| compound | space group | case | functional | remark | calculated band gap [eV] | experiment |
|---|---|---|---|---|---|---|
| Au4Al3 | I4/mmm | +3.6% shear strain between [110] and [001] | r²SCAN | - | 0.00 | - |
| ordered AlP0.75Sb0.25 | I-42m, No. 121 | on the lattice of Ga4P3Sb | M06-SX | - | 1.67 | - |
| ScAl2CNO | R-3m, No. 166 | -1.5% uniaxial strain along [11-20] | r²SCAN | - | 0.21 | - |
| Li3MoSe3F3 | R3, No. 146 | - | optB88-vdW | - | 0.00 | - |
| LaMg2Si2 | I4/mmm, No. 139 | - | HSE | - | 0.00 | - |
| Cd3Ga2 | P-3m1, No. 164 | - | HSE | - | 0.00 | - |
| Mg3Pd6AgAu2 | C2/m, No. 12 | - | r2SCAN+D3(BJ) | - | 0.00 | - |
| ordered Mg0.5Cd0.5Te | R3m, No. 160 | - | HSE | - | 2.16 | - |
| Y3LuO | Pm-3m, No. 221 | - | HSEsol | - | 0.00 | - |
| Zr2Ti3Ir | R-3m, No. 166 | - | HISS | - | 0.00 | - |
| TiAlCo2 | P4/mmm, No. 123 | - | AM05 | - | 0.00 | - |
| VInSbF6 | P3, No. 143 | -1% biaxial strain in the (0001) plane | r²SCAN | - | 1.34 | - |
| Ba6Na2CdIn3 | Immm, No. 71 | - | GGA-PBEsol | - | 0.00 | - |
| Hf4SnPN2 | P-6m2, No. 187 | - | HSE | - | 0.00 | - |
| LiScPtSn | F-43m | +1% biaxial strain in the (001) plane | HSEsol | - | 1.05 | - |
| ZrSi5C6 | R3, No. 146 | - | GFN1-xTB (tight binding) | - | 1.35 | - |
| V3S5Se | Cm, No. 8 | - | optB88-vdW | - | 0.00 | - |
| Cs4H4TeSSe2 | Cm, No. 8 | - | DD-RSH-CAM | - | 5.06 | - |
| CuAgCl2 | P-4m2 | - | HSE | - | 2.07 | - |
| 2H-TaTe2 | - | - | LDA | - | 0.00 | TaTe2 (C2/m): band gap 0 eV (metallic, no gap) |
| ordered CsSr0.5Ca0.5H3 | Fm-3m, No. 225 | - | DD-RSH-CAM | - | 5.30 | - |
| SrO2 | Immm, No. 71 | at 7.5 GPa | GGA-PBEsol | - | 2.14 | - |
| rocksalt TiN | Fm-3m, No. 225 | +2% biaxial strain in the (111) plane | LDA | - | 0.00 | unstrained TiN (rock-salt (B1), Fm-3m): band gap 0 eV (a metal, no gap) |
| wurtzite-derived Mg2PN3 | - | - | HSE | - | 5.10 | band gap 5.3 eV (powder, N K-edge X-ray emission and absorption spectroscopy) |
| Hg3BiClI2 | Pm, No. 6 | - | r2SCAN+D4+SOC | doubtful: so small a gap may close between the k-points | 0.07 | - |
| Y2SiMoO8 | I-4 | -1.2% biaxial strain in the (001) plane | r2SCAN+D3(BJ)-ATM | - | 2.69 | - |
| GaAl2P3 | P3m1, No. 156 | -3.6% biaxial strain in the (0001) plane | GLLB-SC | - | 2.06 | - |
| HfTa2Nb2 | C2/m, No. 12 | - | optB88-vdW | - | 0.00 | - |
| Ni5Ge | P-1, No. 2 | - | HSE | - | 0.00 | - |
| AlSiCN | P3m1, No. 156 | at 4 GPa | DD-PBE0 | - | 4.60 | - |
| MgPtTe | F-43m, No. 216 | - | HSE | - | 0.00 | - |
| normal spinel MgGa2O4 | - | - | HSE | - | 5.15 | - |